Calculated properties

Ba₃SnN in P6₃/mmc, neutral tin vacancy, 30-atom simulation cell, with respect to the elemental phases by hybrid DFT (HSE06) (remark: doubtful: it includes the strain energy of another functional's geometry) → E_form 0.35 eV
chalcopyrite cadmium silicon arsenide in I4̄2d, iron on the silicon site, doped with 10% iron by DFT (r2SCAN) → net magnetic moment of the simulation cell (spin only) 4 μ_B, largest local magnetic moment (spin contribution) 3.351 μ_B
3R-silver aluminate, gallium on the aluminum site, sublattice concentration 1/7 by vdW-DF2 → calculated width of the largest electronic gap close to EF 1.539 eV, calculated HOMO-LUMO gap 1.539 eV [measured: undoped AgAlO2 (3-layer polytype, R-3m): band gap 3.2 eV (powder, diffuse reflectance)]
LaYBi in P4/nmm, (100) face, film thickness 11.5 Å by HISS (remark: doubtful: it includes the strain energy of another functional's geometry) → surface energy σ 0.96 J/m^2